Calculated properties

calcite calcium carbonate (#167) | PBE | mean atomic volume: 13 Å3/atom; vs lab value: volume = 12.25 Å³/atom (297 K, diffraction)
RbNa2ScF6 (R3) | r2SCAN | enthalpy of formation: -3.5 eV/atom
orthorhombic chromium vanadate (#63) | r2SCAN | D_calc: 4.04 g/cm³ | E_coh: 5.75 eV/atom
perovskite cerium(III) vanadium(III) oxide (#62) | PBE | mean atomic volume: 12 Å3/atom; vs lab value: volume = 11.87 Å³/atom (diffraction)
Cs2N5(N3) (Imm2) | HSE06 | magnetization M: 0.0 μB/atom
SnCa2SrS4 (#8) | r2SCAN | theoretical VBM–CBM gap: 0.9 eV
MgNi2B2O6 (#58) | HSE06 | decrease in HSE06 E_g on switching to the FM configuration: 0.78 eV | HSE06 band gap E_g for ferromagnetic ordering: 4.47 eV
WZnMg2O6 (#146) | r2SCAN | B_0: 166 GPa
InAuBa (#194) | r2SCAN | magnetization M: 0.0 μB/atom
Cu2GdSi2 (#139) | r2SCAN+rVV10 | magnetization M: 0.0 μB/atom
RuTaGe (#46) | PBE | magnetization M: 0.0 μB/atom
TaNa2CsS4 (#121) | G0W0 with the Bethe-Salpeter equation (from r2SCAN) | theoretical optical energy gap from BSE on top of G0W0: 3.34 eV | lowest direct excitonic transition energy from G₀W₀ and the Bethe–Salpeter equation: 3.34 eV | theoretical E_b of the optical-gap exciton: 1.23 eV
Li3VO4 (P63mc) | r2SCAN | mean atomic volume: 10 Å3/atom; vs lab value: Li3VO4 (Pmn21): volume = 10.65 Å³/atom (diffraction)
Ru3Ga2Ge3 (P-4n2) | r2SCAN | D_calc: 9.23 g/cm³ | signed distance to the hull of all other phases (positive above): 1 meV atom⁻¹ | E_coh: 4.89 eV/atom
HgCs2O2 (#139) | r2SCAN | D_calc: 5.83 g/cm³ | signed distance to the hull of all other phases (positive above): -238 meV atom⁻¹ | E_coh: 2.66 eV/atom
spinel V2MnO4 | r2SCAN | mean atomic volume: 11 Å3/atom; vs lab value: volume = 11.04 Å³/atom (diffraction)
CsSrCl3 (R-3c) | r2SCAN+rVV10 | mean energy of the filled cesium p states: -5.79 eV | energy gap from the top of the Cs p band up to the bottom of the Cl p band: 4.39 eV
lithium iron(III) oxide (#58) | r2SCAN+U | ferromagnetic stabilization energy relative to the lowest competing magnetic order: -200 meV per magnetic atom
WCrSc2O6 (#155) | r2SCAN | highest magnetic moment on any atom: 2.56 Bohr magnetons | spontaneous magnetization: 0.00 T | ferromagnetic stabilization energy relative to the lowest competing magnetic order: -31 meV per magnetic atom
Mo2W2Na3O13 (#139) | r2SCAN | magnetization M: 0.0 μB/atom
InCs2SbI6 (#12) | HSE06 | theoretical VBM–CBM gap: 0.4 eV
SrLiN (#131) | r2SCAN | D_calc: 3.34 g/cm³ | signed distance to the hull of all other phases (positive above): -16 meV atom⁻¹ | E_coh: 3.33 eV/atom
Rh2Cd2Tl (P4/mmm) | r2SCAN | magnetization M: 0.0 μB/atom
ordered Hg0.8Cd0.2 (#198) | r2SCAN | enthalpy of formation: 0.0 eV/atom
Ni2HoGe2 (#139) | r2SCAN (remark: 4f moments left out) | magnetization M: 0.0 μB/atom
ZnNi9Ta2 (#164) | r2SCAN | D_calc: 11.34 g/cm³ | signed distance to the hull of all other phases (positive above): 18 meV atom⁻¹ | E_coh: 5.21 eV/atom | density of states at the Fermi level: 0.12 per eV per atom
EuKPSe4 (#11) | r2SCAN+rVV10 (remark: the magnetic order is undecided) | magnetization M: 1.0 μB/atom
Mn2PdPt (I4/mmm) | PBE | D_calc: 11.69 g/cm³ | signed distance to the hull of all other phases (positive above): -8 meV atom⁻¹ | E_coh: 4.65 eV/atom | density of states at the Fermi level: 0.14 per eV per atom
V2FeBaNa2O8 (#164) | r2SCAN+U | mean atomic volume: 14 Å3/atom; vs lab value: volume = 13.65 Å³/atom (293 K, diffraction)
LiFe3V2O8 (C2/m) | r2SCAN+U | mean atomic volume: 10 Å3/atom
PbSrI2F2 (#129) | HSE06+D3 | theoretical lowest direct bandgap: 3.06 eV | D_calc: 6.43 g/cm³ | signed distance to the hull of all other phases (positive above): 93 meV atom⁻¹
Sn2SrP2 (#194) | r2SCAN | mean atomic volume: 32 Å3/atom